With DFT (PBEsol), we obtain for Gd2Au2GaAs in P-6m2 a DOS(E_F) of 0.466 states/eV per atom and a max. atomic spin moment m_s of 6.963 μ_B.
Calculations on MnNi3 in Pm-3m (biaxially strained by +1.6% in the (110) plane) with DFT (PBE) yield a DOS(E_F) of 1.125 states/eV per atom, a Fermi-surface average of v_F of 2.431 10⁵ m/s, an electron spin polarization in an energy window around E_F of 6.55 % and a max. atomic spin moment m_s of 3.002 μ_B. In experiments on unstrained MnNi3 (Pm-3m), the ordered moment is 3.5 μB (for Mn, neutron diffraction).
With PBE+D3(BJ), we obtain for SnTiS4 in P2/m a DOS(E_F) of 0.157 states/eV per atom.
With r²SCAN+rVV10, we obtain for ordered AuBr0.5I0.5 in Amm2 (biaxially strained by +2% in the (010) plane) a DOS(E_F) of 0.076 states/eV per atom.
Calculations on LuAuSn in P63mc with TPSS yield a DOS(E_F) of 0.152 states/eV per atom.
With DFT (PBE), we obtain for InBNSb in P3m1 (biaxially strained by -0.75% in the (11-20) plane) a DOS(E_F) of 0.159 states/eV per atom, an E(ε) − E(0) of 1.217 meV/atom and a half-trace of the in-plane stress tensor (compression negative) of -1.542 GPa.
Calculations on CuMgAlAs2 in Pmmm with DFT (PBE) (remark: doubtful) yield a DOS(E_F) of 0.358 states/eV per atom.
With r²SCAN+D3(BJ), we obtain for TiNb in Cmmm a DOS(E_F) of 1.601 states/eV per atom and a Fermi-surface average of v_F of 3.680 10⁵ m/s.